Computed values

formula; space group; system; theory; remark; result; expt.
PbHfSr2O6; No. 225; -; MACE-MPA-0 (machine-learned potential); without LO-TO splitting; highest Γ-point phonon frequency 775 cm-1; -
Al; -; at 3 GPa; PET-OMat-S (machine-learned potential); -; average volume per atom 15.9 Å³/atom; Al (Fm-3m) at ambient pressure: volume = 16.60 Å³/atom (diffraction)
ordered In0.5Ga0.5N; No. 156; -1.5% uniaxial strain along [1-100]; GFN1-xTB (tight binding); -; "energy relative to the unstrained structure 1.085 meV atom⁻¹; applied uniaxial stress (σ > 0 for tension) -1.567 GPa"; -
ordered Si0.5Sn0.5; No. 221; -; GFN1-xTB (tight binding); -; energy relative to the R3m phase -210.2 meV atom⁻¹; -
ordered ZnS0.8Se0.2; No. 160; at 6 GPa; DFT-PBEsol; -; average volume per atom 18.5 Å³/atom; -
ZnSiN2; No. 156; +2% biaxial strain in the (11-20) plane; DFT-PBE; -; ε_zz (z normal to the (11-20) plane) -1.107 %; -
Y2Sc4InN7; I4mm; -; DFT-PBEsol; -; B_0 185 GPa; -
MoAs2; I4/mmm; -; r2SCAN+rVV10; doubtful; Fermi-surface average of v_F 5.714 10⁵ m/s; -